compound & symmetry & experiment & functional & remark & formation energy [eV per atom] \\
\hline
Dy$_3$CrPt$_2$Sb$_3$ (dysprosium chromium platinum antimonide) & I4$_1$md, No. 109 & - & GGA-PBE & - & -0.7 \\
Fe-Co-Pd compound Fe$_3$Co$_{10}$Pd & P3m1, No. 156 & - & SevenNet-l3i5 (machine-learned potential) & - & 0.1 \\
MgAl$_2$H$_8$ (magnesium aluminum hydride) & P$\bar{3}$m1, No. 164 & formation enthalpy -80.33 kJ/mol (powder, Calvet microcalorimetry) & PET-OMat-S (machine-learned potential) & doubtful: it includes the strain energy of another functional's geometry & 0.0 \\
CsCuI$_3$ (cesium copper iodide) & P6$_3$/mmc, No. 194 & - & GGA-PBEsol & - & -0.8 \\
AgCdN (silver cadmium nitride) & P$\bar{6}$m2, No. 187 & - & DFT-LDA & - & 0.4 \\
InGaSe2 & Pm & - & PBE+D3(BJ) & - & -0.5 \\
Li-Zr-Ni-In compound LiZr$_2$NiIn & Cmmm, No. 65 & - & GGA-PBE & - & -0.2 \\
SnGeC$_{14}$ & P$\bar{4}$m2, No. 115 & - & TPSS & doubtful: it includes the strain energy of another functional's geometry & 1.0 \\
LuNi2B2C & I4/mmm & - & PW91 & - & -0.5 \\
Hf$_2$GeO$_6$ & Immm, No. 71 & - & GGA-PBE & - & -2.6 \\
Ru-Ni-Al compound RuNiAl$_2$ & Fm$\bar{3}$m, No. 225 & - & GGA-PBEsol & - & -0.7 \\
SnMoTe$_4$ (tin molybdenum telluride) & P2/m, No. 10 & - & r2SCAN+rVV10 & doubtful: it includes the strain energy of another functional's geometry & -0.1 \\
ZnGa2PbO6 & P-6m2 & - & SevenNet-l3i5 (machine-learned potential) & - & -1.1 \\
Ba$_2$Hf$_2$Se$_3$Te$_3$ & P$\bar{6}$m2, No. 187 & - & MACE-MPA-0 (machine-learned potential) & - & -1.4 \\
NbWS$_4$ (niobium tungsten sulfide) & Cm, No. 8 & - & SCAN & doubtful: it includes the strain energy of another functional's geometry & -1.0 \\
La$_2$YScO$_6$ (lanthanum yttrium scandium oxide) & P3m1, No. 156 & - & DFT-LDA & doubtful: it includes the strain energy of another functional's geometry & -3.7 \\
MnInF$_5$ (manganese indium fluoride) & Cmcm, No. 63 & - & PBE+U & - & -2.8 \\
NbSi$_2$ (niobium silicide) & P6/mmm, No. 191 & NbSi2 (hexagonal, P6222): formation enthalpy -0.4771 eV/atom (298 K) & GGA-PBE & - & -0.1 \\
CdAs$_2$O$_6$ & P$\bar{3}$1m, No. 162 & - & MS2 & doubtful: it includes the strain energy of another functional's geometry & -1.4 \\
Ti$_6$AlBSb & P$\bar{6}$, No. 174 & - & r2SCAN meta-GGA & doubtful: it includes the strain energy of another functional's geometry & -0.5 \\
Fe2SSe & P4mm & - & PBE+D2 & doubtful & -0.3 \\
Zr2S3Se & P3m1 & - & PBE+D3(BJ) & - & -1.6 \\
Nb-V-W compound NbVW$_2$ & C2/m, No. 12 & - & SevenNet-l3i5 (machine-learned potential) & - & -0.1 \\
Ag2Cu3Cl4Br & R3m & - & MACE-MPA-0 (machine-learned potential) & - & -0.5 \\